Calculated properties

With DFT-LDA, we obtain for a nanosheet of 2H-WSSe (3-layer) (remark: doubtful) an electron affinity of 3.6 eV. With PBE+D3, we obtain for a nanosheet of Sn₂GeSe₆ [#12] (1L) an electron affinity of 5.4 eV. Calculations on a nanosheet of GeAsSe [#52] (3-layer) with PBEsol+D3(BJ) yield an electron affinity of 3.8 eV. With r2SCAN+D3(BJ), we obtain for a sheet of Mo2S3Se [C2/m] (3 layers) (remark: doubtful) an electron affinity of 4.1 eV. Calculations on the (100) surface of GaAl₂N₃ [#36] (thickness t = 4.7 Å) with GGA-PBEsol yield an electron affinity of 3.7 eV. With GGA-PBEsol, we obtain for the (100) surface of Sr₂MgB₂S₆ [#12] (thickness t = 9.7 Å) an electron affinity of 2.9 eV. Calculations on a (111)-oriented film of calcium fluoride (CaF₂) (thickness ~13 Å, H replacing the outermost F atoms) with HSE06@PBE yield an electron affinity of 1.1 eV. Calculations on the (112̄0) surface of CuPt-ordered GaAlAs₂ [#160] (thickness t = 8.0 Å) with revPBE+D3(BJ) yield an electron affinity of 4.0 eV. Calculations on the (001) surface of wolframite-type zinc tungstate (thickness t = 7.5 Å) with GGA-PBEsol yield an electron affinity of 5.1 eV. Calculations on the (100) surface of WIrO4 [P-421m] (9.2 Å film) with GGA-PBEsol yield an electron affinity of 5.1 eV. Calculations on the (010) surface of InGaAs₂ [#8] (thickness t = 6.2 Å) with GGA-PBE yield an electron affinity of 4.5 eV. Calculations on a nanosheet of CrCoS₂Br₂ with r²SCAN yield an electron affinity of 5.8 eV. With revPBE, we obtain for a nanosheet of Zr₂S₂TeSe an electron affinity of 4.9 eV. With DFT-LDA, we obtain for a nanosheet of BiSbSTe₂ [#160] (1L) (remark: doubtful) an electron affinity of 4.0 eV. With HSE06@PBE, we obtain for the (010) surface of SrSnS₂ [#14] (thickness t = 11.7 Å) an electron affinity of 2.0 eV. Experimentally, GaAs (F-43m) has an electron affinity of 4.05 eV (revised for more recent band gap values). Calculations on the (11-20) surface of wurtzite GaAs [P63mc] (6.1 Å film) with r²SCAN yield an electron affinity of 4.4 eV. Calculations on the (100) surface of Na₃HF₂ [#12] (thickness t = 5.0 Å) with GGA-PBE yield an electron affinity of 1.1 eV. With PBE+D3(BJ), we obtain for a nanosheet of Sb₂SeTe₂ [#160] (3-layer) (remark: doubtful) an electron affinity of 4.9 eV. With r2SCAN+D4, we obtain for a nanosheet of In₂TeSe [#160] (2-layer) (remark: doubtful) an electron affinity of 4.1 eV. With HSE, we obtain for a nanosheet of CdI2-type magnesium bromide (2-layer) an electron affinity of 2.3 eV. With r2SCAN+rVV10, we obtain for a nanosheet of VSn₂S₆ [#12] (2-layer) (remark: doubtful: the cells may differ in a second way, such as a distortion that only some of them made, so their differences needn't come from the stated change) an electron affinity of 6.2 eV. In experiments on GeTe (R3m), the electron affinity is 4.2 eV (2e+20 carriers per cm³, from Al-Al2O3-GeTe junction, tunnelling). With HSEsol, we obtain for the (112̄0) surface of α-germanium telluride (thickness t = 4.2 Å) an electron affinity of 3.9 eV. With GGA-PBE, we obtain for the (112̄0) surface of LiCrPBr [#156] (thickness t = 7.0 Å) an electron affinity of 4.4 eV. Calculations on the (001) surface of cesium triiodide (CsI₃) [#62] (thickness t = 10.1 Å) with GGA-PBEsol yield an electron affinity of 4.0 eV. Calculations on the (010) surface of Ge₂STe [#8] (thickness t = 8.1 Å) with HSE03 yield an electron affinity of 3.9 eV. With GGA-PBE, we obtain for the (112̄0) surface of MgCdSe₂ [#156] (thickness t = 8.6 Å) an electron affinity of 4.0 eV. In experiments on the (110) surface of InP (F-43m), the electron affinity is 4.4 eV ((110) face, derived from the photoelectric threshold). Calculations on the (110) surface of zincblende indium phosphide [#216] (thickness t = 10.4 Å) with r²SCAN yield an electron affinity of 4.1 eV. Calculations on the (112̄0) surface of Li₂NbBiO₆ [#148] (thickness t = 10.5 Å) with GGA-PBEsol yield an electron affinity of 6.4 eV. With r2SCAN+rVV10, we obtain for a nanosheet of SnGeS₂Se₂ [#6] (2-layer) (remark: doubtful) an electron affinity of 5.5 eV. With HSEsol, we obtain for the (100) surface of hafnium titanate (HfTiO₄) [#31] (thickness t = 3.9 Å) an electron affinity of 2.9 eV. With GGA-PBE, we obtain for the (001) surface of orthorhombic perovskite lanthanum scandate (thickness t = 8.5 Å) an electron affinity of 2.0 eV. Calculations on the (112̄0) surface of NbSiC₂ [#160] (thickness t = 6.4 Å) with GGA-PBEsol yield an electron affinity of 4.1 eV.